## MgAs2Te4 (No. 166)
DFT-HSE06 results
calculated E_gap: 0.71 eV

## Zn3BaO4 (No. 36)
DFT-r2SCAN results
calculated E_gap: 2.20 eV

## Tc3Mo3NaTe3Se5 (No. 1)
DFT-HSE06 results
calculated E_gap: 1.12 eV

## MgCdI4 (P-3m1)
DFT-HSE06 results
calculated E_gap: 3.40 eV

## ZrBi2O4F2 (No. 139)
DFT-HSE06 results
calculated E_gap: 3.99 eV

## Sc2O2Se (No. 164)
DFT-HSE06 results
calculated E_gap: 2.11 eV

## MoB2S4 (No. 166)
r²SCAN+rVV10 results
calculated E_gap: 1.10 eV

## delafossite ScAgO2, start: r²SCAN
GW (G0W0@r²SCAN) results
calculated E_gap: 3.70 eV
expt.: optical gap = 3.8 eV (powder, diffuse reflectance)

## Ca2LiN8 (No. 123)
DFT-r2SCAN results
calculated E_gap: 0.00 eV

## ZrI2 (No. 194)
DD-r²SCANH with spin-orbit coupling results
calculated E_gap: 0.89 eV
expt.: ZrI2 (α (β-MoTe2 type), P21/m): band gap = 0.1 eV (approximate, electrical)

## Mg3ZnO8NH3 (No. 4)
DFT-HSE06 results
calculated E_gap: 3.73 eV

## Al2ReMo2VNb2 (No. 5)
DFT-r2SCAN results
calculated E_gap: 0.00 eV

## NiLuAs (No. 216)
DFT-HSE06 results
calculated E_gap: 0.69 eV

## gamma-Be2BO3F
GW (G0W0@r²SCAN) results
calculated E_gap: 10.10 eV

## Sn3W2O9 (C2)
r²SCANh results
calculated E_gap: 2.91 eV

## CrLiTe2 (No. 187)
DFT-r2SCAN results
calculated E_gap: 0.23 eV

## sinoite (Si2ON2)
DFT-HSE06 results
calculated E_gap: 6.60 eV

## Sn2Ba6NBr (No. 87)
DFT-HSE06 results
calculated E_gap: 0.50 eV

## ZrHfScN3 (No. 156)
DFT-r2SCAN results
calculated E_gap: 0.00 eV

## PdPt3S4 (P42/m)
DFT-HSE06 results
calculated E_gap: 1.29 eV

## SnGa4Te9 (No. 75)
DFT-HSE06 results
calculated E_gap: 1.31 eV

## ZnCdBaSb2 (No. 62)
HSE06+D3 results
calculated E_gap: 0.45 eV

## Nb3Li (No. 67)
DFT-PBEsol results
calculated E_gap: 0.00 eV

## Ta3Te2 (No. 139)
r²SCAN+rVV10 results
calculated E_gap: 0.00 eV

## CaSi2B2O8 (No. 147)
DFT-HSE06 results
calculated E_gap: 8.01 eV

## PbSr3SeS3 (No. 123)
G0W0 with spin-orbit coupling results
calculated E_gap: 1.50 eV

## TbThSe2 (R-3m)
DFT-PBEsol results
remark: 4f levels left out
calculated E_gap: 0.00 eV

## AlMgLiF6 (No. 150)
DFT-r2SCAN results
calculated E_gap: 8.96 eV

## L10 HgPt
DFT-r2SCAN results
calculated E_gap: 0.00 eV

## InAgSr2P2H2 (No. 49)
DFT-HSE06 results
calculated E_gap: 1.91 eV

## ordered CoFe2Te0.5Se2.5 (No. 6)
DFT-r2SCAN results
calculated E_gap: 0.59 eV

## BaCaTaN3 (Cc)
r²SCANh results
calculated E_gap: 3.36 eV